Simulation summary

At the DFT-PBEsol level, Cd<sub>2</sub>STe (R-3m, rhombohedral) shows a single-crystal elastic constant C13 of 52.36 GPa, a single-crystal elastic constant C33 of 99.71 GPa, a single-crystal elastic constant C44 of 32.25 GPa, a polycrystalline Poisson's ratio ν (Hill average) of 0.329, a longitudinal sound speed in the polycrystalline material of 3.864 km/s and a polycrystalline transverse sound velocity of 1.952 km/s.

According to PET-MAD-S 1.6 (machine-learned potential), Hf2ZrTiSi4 (Pmm2) has a cell volume per atom of 17.1 Å3/atom.

According to PBE+D3(BJ), W<sub>3</sub>MoSe<sub>8</sub> (Imm2, orthorhombic) ((010) in-plane biaxial strain of +1.6%) has a first-shell W bond distance (max.) of 2.546 Å and a strain along the (010) plane normal of -0.608 %.

At the DFT-PBEsol level, GeSi2N4 (P21/m) (+1.6% uniaxial strain along [010]) (remark: doubtful) shows a strain energy E<sub>s</sub> of 3.767 meV atom⁻¹.

At the PET-OMAD-S (machine-learned potential) level, Mo2STe3 (P-6m2) (P3m1 order with 12% unlike pairs) (remark: doubtful: it includes the strain energy of another functional's geometry) shows a formation energy per atom of -0.37 eV per atom.

At the DFT-r2SCAN level, Ag2NiV3O8 (R-3m) shows a largest on-site spin moment of 1.620 μB.

According to DFT-r2SCAN, K<sub>4</sub>CuAgP<sub>2</sub> (C2/m, monoclinic) ((100) plane strained biaxially by +1.5%, remaining dimensions unchanged) has a computed energy band gap of 1.42 eV.

According to DFT-PBE, CaMnO<sub>2</sub> (C2/m, monoclinic) ((001) in-plane biaxial strain of -0.8%) has a first-shell Mn bond distance (max.) of 2.278 Å and a strain along the (001) plane normal of 0.555 %.

According to DFT-PBEsol, Rh<sub>2</sub>Cu<sub>3</sub>Al<sub>3</sub> (P-6m2, hexagonal) (remark: doubtful: it includes the strain energy of another functional's geometry) has a formation energy per atom of -0.34 eV per atom.

According to MACE-MPA-0 (machine-learned potential), Ti2Nb2MoC5 (R-3m) has a cell volume per atom of 10.7 Å3/atom.

At the DFT-PBE level, hcp elemental silver (P6<sub>3</sub>/mmc, hexagonal) (relaxed from hcp) shows a mean density of states in a window of roughly ±0.2 eV centred on E<sub>F</sub> of 0.280 states/eV per atom and a ⟨v<sub>F</sub>⟩ of 13.18 10⁵ m/s.

At the PET-OMat-S (machine-learned potential) level, LaYGa<sub>2</sub>O<sub>6</sub> (P4/mmm, tetragonal) (at p = 2 GPa) shows a cell volume per atom of 11.5 Å3/atom.

According to PBE+D3, wurtzite gallium antimonide has a formation energy per atom of -0.16 eV per atom. As measured, GaSb (F-43m) has a formation enthalpy of -0.217 eV/atom (298 K).

At the HSE06@PBE level, cubic boron arsenide ((001) in-plane biaxial strain of -2.4%) shows a computed energy band gap of 1.54 eV. In experiments on unstrained BAs (F-43m), the band gap is 1.8 eV (approximate value).

According to PBE+U, Li<sub>3</sub>MnO<sub>3</sub> (P4<sub>2</sub>/mnm, tetragonal) has a cell volume per atom of 10.4 Å3/atom.

According to revPBE, NaSnN (P6<sub>3</sub>mc, hexagonal) (-3% [0001] uniaxial strain) has a cell volume per atom of 17.9 Å3/atom. Measurements on unstrained NaSnN (P63mc) find a volume of 17.44 Å³/atom (220 K, diffraction).